DFT results

As measured, MnCo2Ge (Fm-3m) has an ordered moment of 3.61 μB (for Mn, spin moment, neutron scattering). We ran DFT-LDA on MnCo2Ge (space group Fm-3m) and found that its density of states within about 0.4 eV of the Fermi level is 0.531 states/eV per atom and its largest spin moment on one atom is 2.909 μB.
In experiments on CeOCl (P4/nmm), the band gap is 3.05 eV (optical). When matlockite-type CeOCl is calculated with MS0, the computed band gap is 0.81 eV.
We ran mBEEF on a neutral O vacancy (site 2 of 2) in SrLaAs2O8 (space group I-4) (24-atom cell, from the pure elements) (remark: doubtful: it includes the strain energy of another functional's geometry) and found that its defect formation energy is -1.52 eV.
We ran HSEsol on a Hf_Ta center (site 1 of 3) in Nb₂Ta₃C₂N₃ (space group P3m1) (substitution level 1/12) and found that its density of states within about 0.4 eV of the Fermi level is 0.349 states/eV per atom.
We ran TASK on a Co_W center in huanzalaite (WMgO₄) (doped with 25% cobalt) and found that its computed gap between filled and empty levels is 0.449 eV.
When Ta5CdS12 (space group P-62m) (close pair) is calculated with r2SCAN+D3(BJ), the density of states within about 0.4 eV of the Fermi level is 0.504 states/eV per atom.
When CuFe₂Ti₂Zr (space group I4mm) is calculated with PET-OMat-S (machine-learned potential), the shear modulus (Hill average) is 49.81 GPa, the Young's modulus (Hill average) is 133.7 GPa, the highest zone-centre vibration of the computed cell is 281.3 cm⁻¹, the energy of mixing from Zr3Fe2Cu and Ti3Fe2Cu in the P4/mmm structure is 30.83 meV/atom, the Poisson's ratio (Hill average) is 0.343 and the longitudinal speed of sound in a polycrystal is 5.480 km/s.
When a (100) slab of Cu₃NiCo₃ (space group I4mm) (slab thickness = 6.2 Å) is calculated with r2SCAN meta-GGA, the density of states within about 0.2 eV of the Fermi level is 0.640 states/eV per atom, the spin polarisation near the Fermi level is -51.88 % and the largest spin moment on one atom is 2.109 μB.
When a Cu_Mg center in MnSc₂MgO₆ (space group R-3) (substitution level 1/4) is calculated with DFT-LDA, the net spin moment of the cell is 13 μB and the largest spin moment on one atom is 2.870 μB.
We ran HSE06 hybrid DFT on a (100) slab of Sc₃AsTe (space group P2₁/m) (slab thickness = 19.2 Å) and found that its density of states within about 0.2 eV of the Fermi level is 0.564 states/eV per atom.
When a Pt_Hg center in wurtzite-stannite HgCu₂SiS₄ (substitution level 1/4) is calculated with r2SCAN+D3(BJ)-ATM+SOC, the computed widest gap near the Fermi level is 0.517 eV and the computed gap between filled and empty levels is 0.000 eV.
We ran DFT (PBEsol) on Sc₅As₄Se (space group Immm) and found that its density of states within about 0.2 eV of the Fermi level is 0.208 states/eV per atom, its shear modulus (Hill average) is 60.67 GPa, its Young's modulus (Hill average) is 149.3 GPa, its Poisson's ratio (Hill average) is 0.230, its longitudinal speed of sound in a polycrystal is 5.847 km/s and its transverse speed of sound in a polycrystal is 3.461 km/s.